1. ordered Mg$_{0.75}$Hg$_{0.25}$Te (P$\bar{4}$3m), at 8 GPa: HSE06 cell parameter a 6.165 Å, volumetric mass density 5.554 g/cm^3, mean nearest-neighbour distance 2.661 Å, minimum first-shell distance around Mg 2.652 Å, longest Mg–neighbour distance in the first coordination sphere 2.652 Å, dilatation ΔV/V -14.17 %
2. Ag2Ga2SeSTe2 (C2), +0.5% biaxial strain in the (001) plane: HSE06 cell parameter a 12.88 Å, lattice parameter b 6.330 Å, lattice parameter c 5.999 Å, volumetric mass density 5.525 g/cm^3, mean nearest-neighbour distance 2.485 Å, minimum first-shell distance around Se 2.444 Å
3. cadmoselite (CdSe), -1.5% biaxial strain in the (0001) plane: PBEsol cell parameter a 4.231 Å, lattice parameter c 7.108 Å, volumetric mass density 5.767 g/cm^3, mean nearest-neighbour distance 2.614 Å, minimum first-shell distance around Cd 2.614 Å, longest Cd–neighbour distance in the first coordination sphere 2.625 Å [measured: unstrained CdSe (cadmoselite, wurtzite type, P63mc): density 5.66 g/cm³ (X-ray density); unstrained CdSe (wurtzite, P63mc): a = 4.3, c = 7.007 Å]
4. LaPtSbO6 (P312), +0.8% biaxial strain in the (0001) plane: r2SCAN cell parameter a 5.316 Å, lattice parameter c 5.161 Å, volumetric mass density 7.253 g/cm^3, mean nearest-neighbour distance 2.055 Å, minimum first-shell distance around O 2.003 Å, longest O–neighbour distance in the first coordination sphere 2.021 Å
5. InGaNAs (Pm): PBEsol cell parameter a 6.490 Å, lattice parameter b 3.677 Å, lattice parameter c 6.698 Å, volumetric mass density 6.032 g/cm^3, mean nearest-neighbour distance 2.165 Å, β (conventional cell) 109.6 degrees
6. cinnabar-type HgSe: r2SCAN+D3(BJ) cell parameter a 4.317 Å, lattice parameter c 9.808 Å, volumetric mass density 8.798 g/cm^3, mean nearest-neighbour distance 2.518 Å [measured: HgSe (cubic, F-43m): density 8.26 g/cm³]
7. SiBr$_{2}$Cl (C2/m): HSE06+D3 cell parameter a 6.581 Å, lattice parameter b 11.78 Å, lattice parameter c 7.530 Å, volumetric mass density 2.642 g/cm^3, mean nearest-neighbour distance 2.114 Å, β (conventional cell) 105.9 degrees
8. TiTaWAl (P4mm): r2SCAN cell parameter a 3.281 Å, lattice parameter c 6.102 Å, volumetric mass density 11.11 g/cm^3, mean nearest-neighbour distance 2.758 Å
9. B19 WIr, -0.75% biaxial strain in the (100) plane: r2SCAN cell parameter a 4.478 Å, lattice parameter b 2.745 Å, lattice parameter c 4.790 Å, volumetric mass density 21.21 g/cm^3, mean nearest-neighbour distance 2.723 Å, minimum first-shell distance around Ir 2.723 Å [measured: WIr (Pmma): a = 4.452, b = 2.76, c = 4.811 Å (on the paper's own axes)]
10. Co4NiPtGa6 (I4/mmm): r2SCAN cell parameter a 3.887 Å, lattice parameter c 19.35 Å, volumetric mass density 10.32 g/cm^3, mean nearest-neighbour distance 2.491 Å, minimum first-shell distance around Ga 2.461 Å, longest Ga–neighbour distance in the first coordination sphere 3.049 Å
11. Cd$_{2}$ZnSe$_{3}$ (Cm): r2SCAN cell parameter a 7.299 Å, lattice parameter b 4.217 Å, lattice parameter c 10.43 Å, volumetric mass density 5.455 g/cm^3, mean nearest-neighbour distance 2.552 Å, average distance d$_{avg}$ from Zn to the 4 nearest atoms 2.514 Å
12. ordered MoS$_{0.5}$Te$_{1.5}$ (P$\bar{3}$m1): r2SCAN+rVV10 cell parameter a 3.444 Å, lattice parameter c 27.58 Å, volumetric mass density 7.112 g/cm^3, mean nearest-neighbour distance 2.623 Å, minimum first-shell distance around S 2.455 Å, longest S–neighbour distance in the first coordination sphere 2.455 Å
13. LuScB$_{2}$O$_{6}$ (R$\bar{3}$), +1% uniaxial strain along [0001]: HSE06 cell parameter a 4.823 Å, lattice parameter c 15.97 Å, volumetric mass density 5.226 g/cm^3, mean nearest-neighbour distance 1.537 Å, minimum first-shell distance around Sc 2.124 Å, longest Sc–neighbour distance in the first coordination sphere 2.124 Å
14. ordered Sn$_{0.25}$Ge$_{0.75}$ (P$\bar{4}$m2): r2SCAN cell parameter a 4.172 Å, lattice parameter c 5.926 Å, volumetric mass density 5.418 g/cm^3, mean nearest-neighbour distance 2.530 Å
15. Nb4Rh (I4/m): r2SCAN cell parameter a 7.183 Å, lattice parameter c 3.317 Å, volumetric mass density 9.208 g/cm^3, mean nearest-neighbour distance 2.796 Å
16. Ag$_{3}$O (P$\bar{3}$1m): r2SCAN cell parameter a 5.323 Å, lattice parameter c 4.969 Å, volumetric mass density 9.248 g/cm^3, mean nearest-neighbour distance 2.302 Å [measured: a = 5.32, c = 4.95 Å]
17. PbCd$_{2}$SeTe$_{2}$ (Cm), +0.75% uniaxial strain along [010]: r2SCAN cell parameter a 15.43 Å, lattice parameter b 4.573 Å, lattice parameter c 6.612 Å, volumetric mass density 5.816 g/cm^3, mean nearest-neighbour distance 2.786 Å, minimum first-shell distance around Te 2.843 Å
18. Pd$_{2}$AgZn (Fm$\bar{3}$m), at 4 GPa: r2SCAN cell parameter a 6.168 Å, volumetric mass density 10.93 g/cm^3, mean nearest-neighbour distance 2.671 Å, minimum first-shell distance around Pd 2.671 Å, longest Pd–neighbour distance in the first coordination sphere 2.671 Å, dilatation ΔV/V -2.494 %
19. La2LuAlO6 (R-3): r2SCAN cell parameter a 5.694 Å, lattice parameter c 13.61 Å, volumetric mass density 7.506 g/cm^3, mean nearest-neighbour distance 2.044 Å
20. BaGeF$_{6}$ (R$\bar{3}$): PBEsol (remark: doubtful) cell parameter a 5.461 Å, lattice parameter c 15.03 Å
21. NiCu2Si (I4/mmm): r2SCAN cell parameter a 3.439 Å, lattice parameter c 7.526 Å, volumetric mass density 7.979 g/cm^3, mean nearest-neighbour distance 2.432 Å
22. ordered TiPtGe$_{0.5}$Si$_{0.5}$ (R3m), -1% biaxial strain in the (0001) plane: r2SCAN cell parameter a 4.134 Å, lattice parameter c 41.26 Å, volumetric mass density 9.570 g/cm^3, mean nearest-neighbour distance 2.537 Å, minimum first-shell distance around Ge 2.550 Å, longest Ge–neighbour distance in the first coordination sphere 2.599 Å
23. ordered TiS$_{0.5}$Se$_{1.5}$ (Pm): rVV10 cell parameter a 6.020 Å, lattice parameter b 3.542 Å, lattice parameter c 6.136 Å, volumetric mass density 4.629 g/cm^3, mean nearest-neighbour distance 2.508 Å, β (conventional cell) 90.09 degrees
24. ordered Sn$_{0.375}$Ge$_{0.625}$ (P$\bar{4}$m2), +0.75% biaxial strain in the (110) plane: r2SCAN cell parameter a 4.256 Å, lattice parameter c 12.15 Å, volumetric mass density 5.425 g/cm^3, mean nearest-neighbour distance 2.601 Å, minimum first-shell distance around Ge 2.531 Å, longest Ge–neighbour distance in the first coordination sphere 2.646 Å
25. LiBa2AgAs2 (P-6m2): r2SCAN cell parameter a 4.624 Å, lattice parameter c 8.927 Å, volumetric mass density 5.418 g/cm^3, mean nearest-neighbour distance 2.938 Å
26. ordered MgTe$_{0.25}$Se$_{0.75}$ (Pm$\bar{3}$m), +2% biaxial strain in the (111) plane: HSE06 cell parameter a 5.651 Å, volumetric mass density 4.251 g/cm^3, mean nearest-neighbour distance 2.826 Å, minimum first-shell distance around Mg 2.826 Å, longest Mg–neighbour distance in the first coordination sphere 2.826 Å, relative change in the (111) interplanar spacing -1.147 %
27. ordered AgBr$_{0.2}$I$_{0.8}$ (I4/mmm), -2% biaxial strain in the (110) plane: r2SCAN cell parameter a 4.306 Å, lattice parameter c 29.57 Å, volumetric mass density 6.832 g/cm^3, mean nearest-neighbour distance 2.905 Å, minimum first-shell distance around Br 2.839 Å, longest Br–neighbour distance in the first coordination sphere 3.109 Å
28. Ba2Al4Si3Ge (P-4m2): r2SCAN cell parameter a 4.718 Å, lattice parameter c 9.994 Å, volumetric mass density 4.027 g/cm^3, mean nearest-neighbour distance 2.785 Å
29. anosovite-type Ta$_{3}$N$_{5}$, +0.75% biaxial strain in the (010) plane: r2SCAN cell parameter a 3.901 Å, lattice parameter b 10.20 Å, lattice parameter c 10.38 Å, volumetric mass density 9.863 g/cm^3, mean nearest-neighbour distance 1.997 Å, minimum first-shell distance around N 1.945 Å [measured: Ta3N5 (Cmcm): a = 3.893, b = 10.264, c = 10.264 Å (diffraction, on the paper's own axes); unstrained Ta3N5 (Cmcm): density 9.85 g/cm³]
30. NaAg$_{2}$ScCl$_{6}$ (R$\bar{3}$), +1% uniaxial strain along [1-100]: r2SCAN cell parameter a 6.888 Å, lattice parameter c 17.66 Å, volumetric mass density 3.432 g/cm^3, mean nearest-neighbour distance 2.551 Å, minimum first-shell distance around Sc 2.497 Å, longest Sc–neighbour distance in the first coordination sphere 2.500 Å
31. Re$_{3}$Si$_{4}$ (I4/mmm), at 4 GPa: r2SCAN cell parameter a 3.042 Å, lattice parameter c 19.38 Å, volumetric mass density 12.43 g/cm^3, mean nearest-neighbour distance 2.510 Å, minimum first-shell distance around Si 2.464 Å, longest Si–neighbour distance in the first coordination sphere 3.042 Å
32. Ba3S2Te (P-3m1): r2SCAN cell parameter a 4.678 Å, lattice parameter c 11.53 Å, volumetric mass density 4.587 g/cm^3, mean nearest-neighbour distance 3.282 Å